We ran optB86b-vdW on the (110) face of face-centered cubic hafnium metal (d_slab = 14.0 Å) and found that its calculated band gap is 0.00 eV. Measurements on bulk Hf (phase not stated) find a band gap of 0 eV (a metal, no gap).
When Pt (Fm-3m) is calculated with optB88-vdW, the calculated band gap is 0.00 eV. Experiment gives Pt (Fm-3m) a band gap of 0 eV (a metal, no gap).
When monoclinic NbCuO3 (C2/m) is calculated with rev-vdW-DF2, the calculated band gap is 1.06 eV. In experiments on NbCuO3 (phase not stated), the band gap is 2.0 eV (approximate).
We ran PBE on the (110) face of orthorhombic FeTiB2 (Pmn21) (d_slab = 8.0 Å) (remark: not the ground state) and found that its calculated band gap is 0.00 eV.
We ran PBEsol on B2 MnNi and found that its calculated band gap is 0.00 eV. When MnNi (L1_0, P4/mmm) is measured, the band gap is 0 eV (a metal, no gap).
When orthorhombic BiSrO2Cl (Cmcm) is calculated with PBE0, the calculated band gap is 5.23 eV. In experiments on it, the band gap is 3.5 eV (powder).
We ran PBE0 on ZrCl4 (P2/c) and found that its calculated band gap is 5.61 eV.
We ran PBE on tetragonal PbZrHf2Ba4O12 (I4/mmm) and found that its calculated band gap is 2.30 eV.
We ran HSEsol on pilsenite (Bi4Te3) (R-3m) and found that its calculated band gap is 0.00 eV.
When a slab model of the (100) surface of RuWO4 (thickness ≈ 10 Å, indexed as {110} in the underlying tetragonal cell) is calculated with r2SCAN+rVV10, the calculated band gap is 0.00 eV.
When the (100) surface of Cd2ZnTe3 (Imm2) (6.7 Å film) is calculated with r2SCAN, the calculated band gap is 1.99 eV.
When the (110) face of orthorhombic ordered Cd0.5Hg0.5Te (Pmc21) (d_slab = 4.0 Å) is calculated with r2SCAN, the calculated band gap is 1.59 eV.
When triclinic SnHfGe2Si2N8 (P1) is calculated with HSE06@PBE, the calculated band gap is 2.83 eV.
We ran HSE06 on the (10-10) face of trigonal Pb6S5Se (P-3m1) (d_slab = 10.9 Å) and found that its calculated band gap is 1.28 eV.
When a two-dimensional crystal of monoclinic MnCdCl4 (C2/m) (1L) is calculated with rev-vdW-DF2, the calculated band gap is 1.89 eV.
When the (010) face of monoclinic KHS (potassium bisulfide) (P21/m) (d_slab = 12.2 Å) is calculated with HSE06, the calculated band gap is 4.22 eV.
We ran HSE03 on PbGeBr2I2 (P2/m) and found that its calculated band gap is 2.44 eV.
When BiSbTe3 (P21/m) is calculated with PBEsol+D3 (remark: doubtful: the gap is so narrow that the bands may be crossed or inverted), the calculated band gap is 0.08 eV.
When wurtzite GaN (P63mc) is calculated with HSE06@PBE, the calculated band gap is 2.92 eV. As measured, it has a band gap of 3.39 eV (2H, 300 K).
We ran HSEsol on monoclinic GaAlIn4As6 (Cm) and found that its calculated band gap is 0.70 eV.
When a two-dimensional crystal of Sn4S5Te2Se is calculated with PBE, the calculated band gap is 0.00 eV.
We ran HSE06@PBE on orthorhombic ordered Hf0.5Zr0.5O2 (Pmmn) and found that its calculated band gap is 6.21 eV.
We ran RPBE on the (100) face of Z-phase CrNbN (d_slab = 4.5 Å) (remark: doubtful) and found that its calculated band gap is 0.00 eV.
We ran PBEsol on Si4SnGe3 (P21/m) and found that its calculated band gap is 0.33 eV.